DFT results

| Crystal | Space group | System | Method | Remark | Result | expt. |
|---|---|---|---|---|---|---|
| Ge1 O8 Si1 Sn2 | Pmmm | - | BLYP | - | heat of formation -1.62 eV per atom | - |
| 6H-ZnS | P63mc | - | MACE-MPA-0 (machine-learned potential) | - | volume 20.2 Å³ per atom | ZnS (10-layer polytype, P63mc): volume = 19.76 Å³/atom (diffraction) |
| Ge1 Si3 Sn2 | Imm2 | - | DFT-PBEsol | - | cell length a 4.118 Å; cell parameter along the b axis 4.133 Å; lattice parameter c 17.52 Å; crystal density 4.391 g/cc; ⟨d_NN⟩ 2.495 Å; minimum pair distance r_min (H atoms omitted) 2.413 Å | - |
| TiMo3N4 | P-6m2 | S substituting for N (next to 3 Mo and 3 Ti), 25% S | AM05 | - | electronic density of states near the Fermi level (within about 0.4 eV) 0.437 states/eV per atom | - |
| Ge2 N4 Sn1 | P21/m | (010) facet, thickness t = 6.4 Å | DFT-PBE | - | surface formation energy 1.59 J m-2 | - |
| ordered TiS1.5Te0.5 | P3m1 | - | MACE-MPA-0 (machine-learned potential) | doubtful: it includes the strain energy of another functional's geometry | heat of formation -1.00 eV per atom | - |
| N6 Nb1 Ta4 V1 | P3 | - | DFT (LDA) | - | volume 10.7 Å³ per atom | - |
| Ag2ZnSiSe4 | I-4 | (100) surface, 12.0 Å film | optB88-vdW | doubtful: it includes the strain energy of another functional's geometry | surface formation energy 0.58 J m-2 | - |
| ordered Hf0.5Zr0.5Si | P21/m | - | MACE-MPA-0 (machine-learned potential) | - | Voigt–Reuss–Hill shear modulus 102.6 GPa; E_VRH 251.2 GPa | - |
| Pd2Si | P-62m | (10-10) surface, 22.2 Å film | DFT (LDA) | - | work function φ 5.06 eV | Pd2Si (P-62m): work function = 5.1 eV (approximate mid-value of reported values) |
| rutile-type SiO2 | - | - | BKS (force field) | - | volume 7.6 Å³ per atom | volume = 7.77 Å³/atom (300 K, diffraction) |
| Bi1 Sb1 Te3 | - | two-dimensional structure | DFT-PBEsol | - | cell length a 4.288 Å; cell parameter along the b axis 7.435 Å; thickness between the outermost atoms 7.444 Å | - |